According to RPBE, monoclinic ordered PdGe0.25Si0.75 [Pm, No. 6] has an atomic volume of 15.9 Å³/atom.
At the vdW-DF-cx level, tetragonal SnPbS2 (tin lead sulfide) [P4mm, No. 99] shows a heat of formation of -0.54 eV per atom.
According to HSE06@PBE, a two-dimensional structure of SnPtS4 (tin platinum sulfide) has a theoretical energy band gap of 2.10 eV.
At the PBE level, tetragonal SrMnNO2 [P4/mmm, No. 123] shows a density of states N(E) averaged over approximately E_F ± 0.2 eV of 0.277 states/eV per atom, a spin polarisation near the Fermi level of 58.07 % and a maximum site-projected spin moment of 2.221 μ_B.
At the r2SCAN level, tetragonal Pt-Cu compound PtCu3 [P4/mmm, No. 123] (using the CoCu3 cell parameters) shows a density of states N(E) averaged over approximately E_F ± 0.2 eV of 0.394 states/eV per atom and an average band velocity magnitude at E_F of 7.554 10⁵ m/s.
According to r2SCAN, monoclinic YSc2InN4 (yttrium scandium indium nitride) [P2/m, No. 10] (under biaxial strain of +1.2% in the (001) plane) has a distance from yttrium to the furthest atom in its first coordination sphere of 2.396 Å and a (001) out-of-plane strain of -0.563 %.
According to PBEsol, trigonal SrCu2As2 (strontium copper arsenide) [P-3m1, No. 164] (under biaxial strain of +2.4% in the (0001) plane) has a density of states N(E) averaged over approximately E_F ± 0.2 eV of 0.698 states/eV per atom, a ΔE vs. the undeformed cell of 4.277 meV atom⁻¹ and a mean in-plane stress (negative in compression) of 1.226 GPa.
At the HSE06@PBE level, orthorhombic Rb2PdTe2 (rubidium palladium telluride) [Immm, No. 71] (under biaxial strain of +1.5% in the (001) plane) shows a theoretical energy band gap of 0.92 eV.
According to r2SCAN, orthorhombic ordered Sn0.5Si0.5O2 [F222, No. 22] (under biaxial strain of -3% in the (001) plane) has a theoretical lowest direct bandgap of 2.878 eV.
At the MACE-MPA-0 (machine-learned potential) level, tetragonal NaLaTi2O6 (sodium lanthanum titanium oxide) [P4/mmm, No. 123] shows a wavenumber of the lowest-lying optical phonon at the Brillouin zone centre (negative if imaginary) of -40.29 1/cm.
At the PBEsol+D3(BJ)-ATM level, Ga3P2As [P3m1] shows an atomic volume of 20.4 Å³/atom.
At the SevenNet-l3i5+D3(BJ) (machine-learned potential) level, orthorhombic P2S5 [Fdd2, No. 43] shows a wavenumber of the lowest-lying optical phonon at the Brillouin zone centre (negative if imaginary) of 15.58 1/cm.
According to WC, Al4P3Sb [Cm] (+2.4% shear strain between [010] and [001]) has a hole effective mass (harmonic mean over directions) of 0.275 mₑ, a ΔE vs. the undeformed cell of 1.782 meV atom⁻¹ and a shear stress of 1.046 GPa.
According to SevenNet-l3i5 (machine-learned potential), monoclinic Bi2CS [Cm, No. 8] (remark: doubtful: this method may have relaxed the cell to another structure than the given one; without LO-TO splitting) has a top zone-centre optical mode of 372 1/cm.
According to PBE+U, monoclinic CaFeF5 (calcium iron fluoride) [P21/c, No. 14] has an a of 5.574 Å, a unit-cell edge length b of 10.23 Å, a lattice constant c of 7.708 Å and a cell angle beta (conventional cell) of 110.0 degrees. When it is measured, a = 5.492, b = 10.076, c = 7.599 Å (single crystal, single-crystal X-ray diffraction, on the paper's own axes).
According to PBE, MnP-type NiSi [Pnma, No. 62] (under biaxial strain of +1.6% in the (001) plane) has a density of states N(E) averaged over approximately E_F ± 0.2 eV of 0.253 states/eV per atom.